Computed values

According to GFN1-xTB (tight binding), zinc-blende AlP in F-43m has a mean atomic volume of 21.5 Å³ per atom.
At the rigid-ion Morse (force field) level, ilmenite-type MgSnO₃ shows a mean atomic volume of 11.5 Å³ per atom.
At the rVV10 level, AlSb in F-43m shows a mean atomic volume of 30.7 Å³ per atom. In the lab, it shows a volume of 28.86 Å³/atom (diffraction).
At the PBE level, ZrHfTi₂O₈ in No. 6 shows a mean atomic volume of 19.0 Å³ per atom.
At the PBEsol level, BiCl₂F in No. 123 shows a mean atomic volume of 32.4 Å³ per atom.
According to PBEsol, GaAlP₂ in No. 160 has a mean atomic volume of 20.3 Å³ per atom.
According to optB88-vdW, NbMo₂S₆ in No. 8 has a mean atomic volume of 18.6 Å³ per atom.
According to PET-OMAD-S (machine-learned potential), TaV₂Nb₃N₆ in No. 189 has a mean atomic volume of 10.0 Å³ per atom.
At the PET-OMAD-S+D3(BJ) (machine-learned potential) level, ZnHgI₄ in No. 115 shows a mean atomic volume of 34.4 Å³ per atom.
According to LAK, Al₂PN in No. 115 has a mean atomic volume of 15.0 Å³ per atom.
According to MACE-MPA-0 (machine-learned potential), NbAs in I41md has a mean atomic volume of 17.5 Å³ per atom. Experimentally, it has a volume of 17.39 Å³/atom (diffraction).
According to vdW-DF, Li2ScBiS4 in C2/m has a mean atomic volume of 21.0 Å³ per atom.
According to SevenNet-l3i5 (machine-learned potential), InGa3O6 in R3 has a mean atomic volume of 10.8 Å³ per atom.
At the PBEsol level, wurtzite CdTe in No. 186 shows a mean atomic volume of 33.9 Å³ per atom. Experiment gives CdTe (F-43m) a volume of 34.01 Å³/atom (diffraction).
According to EAM (force field), Ag in No. 225 has a mean atomic volume of 17.1 Å³ per atom. Experiment gives it a volume of 17.06 Å³/atom (diffraction).
At the PET-OMAD-S (machine-learned potential) level, PtAs₂ in No. 205 shows a mean atomic volume of 17.9 Å³ per atom. Experimentally, PtAs2 (Pa-3) has a volume of 17.70 Å³/atom (diffraction).
At the SevenNet-0 (machine-learned potential) level, InScO₃ in No. 12 shows a mean atomic volume of 13.1 Å³ per atom.
At the PET-OMat-S (machine-learned potential) level, MnFe₃ in No. 166 shows a mean atomic volume of 10.7 Å³ per atom.
At the LDA level, TaGeC2 in P63mc shows a mean atomic volume of 12.8 Å³ per atom.
According to PBEsol, Ga₂AsN in No. 8 has a mean atomic volume of 16.1 Å³ per atom.
According to PBEsol, cubic Ag₂O has a mean atomic volume of 17.3 Å³ per atom. Experimentally, it has a volume of 17.50 Å³/atom (diffraction).
At the PBEsol level, aragonite-type SrCO₃ shows a mean atomic volume of 12.8 Å³ per atom. In the lab, it shows a volume of 12.84 Å³/atom (diffraction).
According to r2SCAN, cubic SbNa3 in Fm-3m has a mean atomic volume of 25.8 Å³ per atom. Measurements on SbNa3 (P63/mmc) find a volume of 29.48 Å³/atom (diffraction).
At the PBEsol level, KHgAs in No. 194 shows a mean atomic volume of 29.4 Å³ per atom. In experiments on KHgAs (P63/mmc), the volume is 29.24 Å³/atom (diffraction).
At the MACE-MPA-0+D3(BJ) (machine-learned potential) level, Sn₂SeS₃ in No. 164 shows a mean atomic volume of 22.9 Å³ per atom.
According to PBE, HfZrO4 in I41/a has a mean atomic volume of 11.4 Å³ per atom.
At the r2SCAN level, InGaAlAs₃ in No. 6 shows a mean atomic volume of 24.6 Å³ per atom.
At the PBEsol level, Ta₃NbV₂N₆ in No. 150 shows a mean atomic volume of 10.5 Å³ per atom.
At the PBEsol level, InSe in No. 58 shows a mean atomic volume of 25.5 Å³ per atom.
At the PBEsol level, InGaTe₂ in No. 166 shows a mean atomic volume of 26.8 Å³ per atom.
At the PET-OMat-S (machine-learned potential) level, Ta₄NbWCN₅ in No. 6 shows a mean atomic volume of 11.6 Å³ per atom.
At the PBEsol level, WMo2 in Cmmm shows a mean atomic volume of 15.4 Å³ per atom.